formula & space group & system & observed & method & remark & ε$_s$ \\
\hline
BaSrCl$_4$ & R$\bar{3}$m & - & - & r²SCAN & - & 7 \\
Ag$_2$PtF$_6$ & R$\bar{3}$ & - & - & r²SCAN & - & 6 \\
hafnon (HfSiO$_4$) & - & (001) biaxial strain, ε = +2% & unstrained HfSiO4 (I41/amd): static permittivity 9.71 (powder, LCR meter at 1 MHz) & r²SCAN & - & 12 \\
LaPbSbO$_6$ & P312 & (11$\bar{2}$0) biaxial strain, ε = -1% & - & PBEsol & - & 16 \\
tetragonal YNbO4 & I41/a & -0.75% uniaxial strain along [001] & - & PBEsol & - & 21 \\
CsRbLiAlH$_6$ & P3m1 & - & - & PBEsol & - & 8 \\
ScAl$_3$GeO$_8$ & Cm & - & - & PBEsol & - & 10 \\
SrCa$_3$O$_8$ & P2 & - & - & PBEsol & - & 9 \\
SrPb$_2$S$_3$ & P$\bar{3}$m1 & - & - & PBEsol & doubtful & 44 \\
tetragonal Pt2Rb3KH4 & P-4m2 & - & - & r²SCAN & - & 7 \\
LaSc$_5$O$_9$ & Cm & uniaxial strain ε = -2.4% along [010] & - & PBEsol & - & 23 \\
Na$_2$Be$_2$PAs & P$\bar{6}$m2 & - & - & PBEsol & - & 12 \\